{"compound": "layered hexagonal (held flat) AlN with Sc on 4.17% of the cation sites", "system": "stress-free, one quasi-random Al46Sc2N48 cell", "method": "DFT (LDA)", "a [Å]": 3.294, "unit-cell edge c [Å]": 4.116}
{"compound": "polar orthorhombic (Pca21) HfO2 with Y on 6.25% of the cation sites, compensating vacancies on 1.56% of the O sites and uncompensated vacancies on 1.56% of the O sites", "system": "stress-free, one quasi-random Hf30Y2O62 cell", "method": "r²SCAN+rVV10", "remark": "not checked against measurements", "a [Å]": 5.241, "b-axis lattice parameter [Å]": 5.029, "unit-cell edge c [Å]": 5.066}
{"compound": "anatase TiO2", "system": "(101) film at +3% biaxial strain, space group C2/m, the ideal anatase cell's axes", "method": "DFT-PBEsol", "remark": "not checked against measurements", "lattice constant a [Å]": 3.694, "unit cell parameter b [Å]": 3.883, "cell parameter along the c axis [Å]": 9.786, "V/f.u. [Å3]": 35.07, "maximum lattice angle deviation from 90° [°]": 2.0}
{"compound": "HfO2:Er (Pca2₁, 12.5% cation-site substitution, 3.12% of O sites vacant for charge balance)", "system": "zero stress, one Hf28Er4O62 special quasirandom structure (SQS)", "method": "hybrid DFT (HSE06)", "remark": "not checked against measurements", "a [Å]": 5.257, "b-axis lattice parameter [Å]": 5.071, "unit-cell edge c [Å]": 5.121}
{"compound": "anatase-phase TiO2/HfO2 superlattice with (001) interfaces", "system": "3 and 1 cation planes in turn, stress-free, space group C2, the ideal anatase cell's axes a ≤ b", "method": "DFT-PBEsol", "remark": "not checked against measurements", "lattice constant a [Å]": 3.834, "unit cell parameter b [Å]": 3.834, "cell parameter along the c axis [Å]": 9.786, "V/f.u. [Å3]": 35.96, "maximum lattice angle deviation from 90° [°]": 0.1}
{"compound": "rutile modification of TiO2", "system": "(111) thin film strained to match WO2 in plane, space group C2/c, a ≤ b in the ideal rutile setting", "method": "r²SCAN+rVV10", "remark": "not checked against measurements", "lattice constant a [Å]": 4.744, "unit cell parameter b [Å]": 4.744, "cell parameter along the c axis [Å]": 2.927, "V/f.u. [Å3]": 32.86, "maximum lattice angle deviation from 90° [°]": 3.5}
{"compound": "layered hexagonal (held flat) ZnO with Be on 16.7% of the cation sites", "system": "stress-free, one quasi-random Zn40Be8O48 cell", "method": "DFT (LDA)", "remark": "not checked against measurements", "a [Å]": 3.232, "unit-cell edge c [Å]": 4.554}
{"compound": "cubic Li-Ag-Al compound LiAg2Al", "space_group": "Fm-3m", "experiment": "a = 6.316 Å (diffraction)", "method": "DFT (r2SCAN)", "lattice constant a [Å]": 6.286}
{"compound": "anatase TiO2 with 1 In for Ti and 1 interstitial H in 8 formula units", "system": "lowest arrangement found, stress-free, space group Cm, the ideal anatase cell's axes a ≤ b", "method": "DFT-PBEsol", "remark": "not checked against measurements", "lattice constant a [Å]": 3.768, "unit cell parameter b [Å]": 3.827, "cell parameter along the c axis [Å]": 9.831, "V/f.u. [Å3]": 35.44}
{"compound": "(Mg, O)-codoped rock-salt Al0.67Sc0.33N with 4.17% of the cations replaced by Mg and 4.17% of the anions by O", "system": "zero stress, one Al30Sc16Mg2N46O2 special quasirandom structure (SQS)", "method": "DFT (r2SCAN)", "remark": "not checked against measurements", "a [Å]": 4.229}
{"compound": "w-ZnO:Mg with Mg at 50% of cation sites", "system": "(0001) film, in-plane biaxial strain +1%, a single quasi-random Zn24Mg24O48 configuration", "method": "DFT-PBEsol", "remark": "not checked against measurements", "a [Å]": 3.287, "unit-cell edge c [Å]": 5.093}
{"compound": "calcium and silicon co-doped zinc blende GaN, 4.17 at.% Ca and 4.17 at.% Si on the cation sublattice", "system": "zero stress, one Ga44Ca2Si2N48 special quasirandom structure (SQS)", "method": "DFT (r2SCAN)", "remark": "not checked against measurements", "a [Å]": 4.514}
{"compound": "Al0.75Sc0.25N:Zr with compensating cation vacancies, layered hexagonal with the layers fixed flat, cation-site fractions 18.8% Zr and 6.25% vacant", "system": "zero stress, one Al24Sc12Zr9N48 special quasirandom structure (SQS)", "method": "DFT (r2SCAN)", "remark": "not checked against measurements", "a [Å]": 3.499, "unit-cell edge c [Å]": 4.423}
{"compound": "cubic Ru-Al compound RuAl", "space_group": "Pm-3m", "system": "at a fixed hydrostatic pressure of −2 GPa", "experiment": "RuAl (Pm-3m) at ambient pressure: a = 2.992 Å (quoted from Fleischer et al.)", "method": "DFT (r2SCAN)", "lattice constant a [Å]": 2.990}
{"compound": "w-AlN:In with In at 8.33% of cation sites", "system": "(0001) film, in-plane biaxial strain +1%, a single quasi-random Al44In4N48 configuration", "method": "DFT (LDA)", "remark": "not checked against measurements", "a [Å]": 3.152, "unit-cell edge c [Å]": 4.977}
{"compound": "polar orthorhombic (Pca21) Hf0.5Zr0.5O2 with Fe on 6.25% of the cation sites and compensating vacancies on 1.56% of the O sites", "system": "stress-free, one quasi-random Hf15Zr15Fe2O63 cell", "method": "r²SCAN+rVV10", "remark": "not checked against measurements", "a [Å]": 5.241, "b-axis lattice parameter [Å]": 5.031, "unit-cell edge c [Å]": 5.067}
{"compound": "sodium and aluminum co-doped zinc blende ZnO, 16.7 at.% Na and 16.7 at.% Al on the cation sublattice", "system": "zero stress, one Zn32Na8Al8O48 special quasirandom structure (SQS)", "method": "DFT-PBEsol", "remark": "not checked against measurements", "a [Å]": 4.573}
{"compound": "BaSnO3 perovskite", "system": "(001)-oriented film under -1% biaxial strain, space group I4/mcm, pseudocubic setting with a ≤ b", "method": "DFT-PBEsol", "remark": "not checked against measurements; functionals give different space groups", "lattice constant a [Å]": 4.081, "unit cell parameter b [Å]": 4.081, "cell parameter along the c axis [Å]": 4.159, "V/f.u. [Å3]": 69.27, "mean interoctahedral B–X–B bond angle [°]": 173.4}
{"compound": "calcium- and silicon-codoped wurtzite AlN, with 16.7% and 16.7% of cation sites occupied, respectively", "system": "(0001) film, in-plane biaxial strain +1%, a single quasi-random Al32Ca8Si8N48 configuration", "method": "DFT (LDA)", "remark": "not checked against measurements", "a [Å]": 3.193, "unit-cell edge c [Å]": 4.998}
{"compound": "rock salt ZnO with Sr on 4.17% of the cation sites", "system": "stress-free, one quasi-random Zn46Sr2O48 cell", "method": "DFT (r2SCAN)", "remark": "not checked against measurements", "a [Å]": 4.310}
{"compound": "polar orthorhombic (Pca21) HfO2 with Al on 12.5% of the cation sites and F on 6.25% of the anion sites", "system": "stress-free, one quasi-random Hf28Al4O60F4 cell", "method": "hybrid DFT (HSE06)", "remark": "not checked against measurements; a more distorted form of the stress-free polar phase is lower", "a [Å]": 5.289, "b-axis lattice parameter [Å]": 4.983, "unit-cell edge c [Å]": 5.055}
{"compound": "polar orthorhombic (Pca21) Hf0.5Zr0.5O2 with Ce on 12.5% of the cation sites", "system": "(001) film at 0% biaxial strain, one quasi-random Hf14Zr14Ce4O64 cell", "method": "r²SCAN+rVV10", "remark": "not checked against measurements", "a [Å]": 5.289, "b-axis lattice parameter [Å]": 5.093, "unit-cell edge c [Å]": 5.123}
{"compound": "perovskite SrTiO3 with 2 Y substituting for Sr and 1 Sr vacancy per 8 formula units", "system": "lowest arrangement found, stress-free, space group Pmm2, pseudocubic axes a ≤ b ≤ c", "method": "r²SCAN+rVV10", "remark": "not checked against measurements", "lattice constant a [Å]": 3.836, "unit cell parameter b [Å]": 3.837, "cell parameter along the c axis [Å]": 3.976, "V/f.u. [Å3]": 58.52, "mean interoctahedral B–X–B bond angle [°]": 160.5}
{"compound": "wurtzite AlN with Hf on 8.33% of the cation sites and C on 8.33% of the anion sites", "system": "zero stress, one Al44Hf4C4N44 special quasirandom structure (SQS)", "method": "hybrid DFT (HSE06)", "remark": "not checked against measurements", "a [Å]": 3.176, "unit-cell edge c [Å]": 4.939}